Compound & Space group & Case & Method & Remark & Result & experimental value \\
\hline
C₂H₂BClF₃N & P1̄, no. 2 & at 1.5 GPa & HSE06+D3(BJ) & - & theoretical smallest valence-to-conduction band gap at the same k-point 6.345 eV & - \\
Ba₂Ag₂HfSe₄S & Cm, no. 8 & - & TASK & - & theoretical smallest valence-to-conduction band gap at the same k-point 1.262 eV & - \\
C₁₀H₂F₄O₂S & P1̄, no. 2 & - & r2SCANh & - & theoretical smallest valence-to-conduction band gap at the same k-point 4.093 eV & - \\
KBe2BO3F2 & R-3c & +2.25% shear strain between [11-20] and [0001] & DFT-r2SCAN & - & theoretical smallest valence-to-conduction band gap at the same k-point 6.960 eV & unstrained KBe2BO3F2 (R32): optical gap = 8.43 eV (UV absorption edge) \\
InVO₄ & I4₁/a, no. 88 & on the lattice of ScVO4 & DFT-r2SCAN & - & theoretical smallest valence-to-conduction band gap at the same k-point 2.147 eV & - \\
SnPbMg₂Se₂Te₂ & P3m1, no. 156 & -2% biaxial strain in the (0001) plane & DFT-HSE06 & - & theoretical smallest valence-to-conduction band gap at the same k-point 2.081 eV; median optical transition energy 4.600 eV; strain energy E_s 5.762 meV per atom; average in-plane stress (tensile positive) -1.522 GPa & - \\
In3GaTeSe2S & P2/m & +0.75% shear strain between [100] and [010] & r2SCAN+D3(BJ) & - & theoretical smallest valence-to-conduction band gap at the same k-point 0.723 eV & - \\
Sr3Bi2S6 & R-3m & on the lattice of Sr3Bi2Se6 & HSE06+D3 & doubtful: a control may not isolate what it is meant to, or may not be quite as described & theoretical smallest valence-to-conduction band gap at the same k-point 2.276 eV & - \\
ZrO2 & I41/amd & on the lattice of PbO2 & TM & - & theoretical smallest valence-to-conduction band gap at the same k-point 3.619 eV & unstrained ZrO2 (monoclinic, P21/c): smallest direct gap = 5.3 eV (electron energy loss spectroscopy) \\
BaHfSb₂O₈ & C2/m, no. 12 & on the lattice of BaHfAs2O8 & LAK & - & theoretical smallest valence-to-conduction band gap at the same k-point 3.259 eV & - \\
LaSO & Cmce & -2.4% biaxial strain in the (010) plane & DFT-r2SCAN & - & theoretical smallest valence-to-conduction band gap at the same k-point 2.466 eV & - \\
RbYbSe₂ & P6₃/mmc, no. 194 & - & DFT-r2SCAN & 4f levels left out & theoretical smallest valence-to-conduction band gap at the same k-point 3.256 eV & - \\